Simulation summary

CuAlTeS [I212121] by the study of doping limits (r2SCAN+rVV10, against HSE06's band edges) => n-type doping limit below the conduction-band bottom 0.88 eV
Ca<sub>2</sub>PbO<sub>4</sub> [Pbam] by HSE06 => theoretical band gap 2.87 eV [observed: band gap 2.94 eV (orthorhombic, powder)]
Pd<sub>4</sub>S [P-42<sub>1</sub>c] by r2SCAN => shear modulus 39 GPa, Young's modulus 108 GPa
WC-type ZrS [P-6m2] by r2SCAN+rVV10 => volume 17.8 Å³/atom [observed: ZrS (P4/nmm): volume 19.88 Å³/atom (diffraction)]
Zr8O2N3 [R-3m], (01-15) surface by r2SCAN => surface energy 1.86 J/m2
V<sub>2</sub>FeB<sub>2</sub> (201) surface [P4/mbm], slab: large by RPBE => adsorption energy of H by RPBE -0.65 eV, adsorption energy of S by RPBE -2.06 eV, adsorption energy of H less that of S by RPBE 1.41 eV
wakefieldite (YVO<sub>4</sub>) by HSE06 => volume 13.2 Å³/atom [observed: volume 13.28 Å³/atom (diffraction)]
AgCu<sub>2</sub>GeTe<sub>4</sub> (114) surface [I-42m] by r2SCAN+rVV10 => surface energy 0.59 J/m2
Ge<sub>2</sub>VO<sub>6</sub> (100) surface [C2/c] by r2SCAN => surface energy 0.46 J/m2
TiTa<sub>3</sub>C<sub>4</sub> [Pm-3m], isolated Hf impurity by r2SCAN => heat of solution of Hf -2.20 eV, heat of solution of Hf at saturation 0.12 eV, change of volume by one atom of Hf 4.0 Å³
Hf<sub>16</sub>Ti<sub>16</sub>C<sub>32</sub>N [Cm], spin-paired calculation by r2SCAN => volume 11.3 Å³/atom
Pr<sub>15</sub>BiI<sub>16</sub>O<sub>80</sub> [C2] by HSE06 (remark: 4f levels left out) => theoretical band gap with spin-orbit coupling 3.18 eV
Ni<sub>7</sub>O<sub>8</sub> [Fm-3m] by r2SCAN => magnetic moment 0.00 μB/atom
Cu<sub>2</sub>MgGeSe<sub>4</sub> [I-4] by r2SCAN+rVV10 => density 5.02 g/cm³, energy above competing phases 31 meV/atom, cohesive energy 3.68 eV/atom
GdScO3 [Pnma], (100) surface by r2SCAN => surface energy 1.37 J/m2
(NH<sub>4</sub>)<sub>2</sub>NaAlF<sub>6</sub> (111) surface [Fm-3m] by r2SCAN (remark: perhaps lowered by a distortion) => surface energy 1.00 J/m2
CsCdBr<sub>3</sub> [Pnma] by r2SCAN+rVV10 => shear modulus 9 GPa, Young's modulus 24 GPa [observed: CsCdBr3 (hexagonal, P63/mmc): shear modulus 7.7 GPa (G66 component)]
HoIn [Pm-3m] by PBEsol (remark: 4f moments left out) => magnetic moment 0.00 μB/atom
La<sub>3</sub>IrCu<sub>5</sub> [P-6m2] by r2SCAN => bulk modulus 79 GPa
MgHgS2 [P-4m2], (001) surface, another cut by r2SCAN+rVV10 (remark: may be polar) => surface energy 1.70 J/m2
Ta<sub>5</sub>W<sub>5</sub>Mo<sub>2</sub> [C2/m] by r2SCAN => shear modulus 100 GPa, Young's modulus 265 GPa
PbAu<sub>2</sub>F<sub>8</sub> [I-4] by r2SCAN => volume 15.3 Å³/atom
Ge<sub>2</sub>N<sub>3</sub>H [Cmc2<sub>1</sub>] by HSE06 => magnetic moment 0.00 μB/atom
CdGaON [Pna2<sub>1</sub>] by HSE06 => theoretical band gap 1.69 eV